tsumoite (BiTe) by a learned potential, on slabs that it relaxed and DFT didn't → average surface energy of the equilibrium crystal shape from slabs relaxed with a machine-learned potential rather than DFT 0.33 J/m², area fraction of the dominant facet family in the Wulff shape (MLIP-relaxed slabs, no DFT relaxation) 40 %, Wulff shape flatness (MLIP-relaxed slabs, no DFT relaxation) 1.95, Wulff shape elongation (MLIP-relaxed slabs, no DFT relaxation) 1, Wulff shape sphericity (MLIP-relaxed slabs, no DFT relaxation) 0.84
CdZnSi2P4 (I-4) by NEVPT2 → E(⁴T_1(F)) of Co²⁺ 1.023 eV, Co²⁺ ⁴A_2 → ⁴T_1(P) transition energy 2.44 eV
Sr2FeTaO6 (C2/m) by HSE06 → theoretical E_gap 3.64 eV; vs experiment: Sr2FeTaO6 (alloy, Pnma): band gap 2.08 eV (nanostructure, diffuse reflectance)
TaBO4(101) surface (I41/amd) by band alignment (HSE06, as a correction to r2SCAN) → CBO with respect to cubic SiC (HSE06) 1.41 eV, HSE06 VBO for holes coming from cubic SiC 1.61 eV, HSE06 barrier height min(Φ_e, Φ_h) from SiC (cubic) for the most stable surface orientation 1.41 eV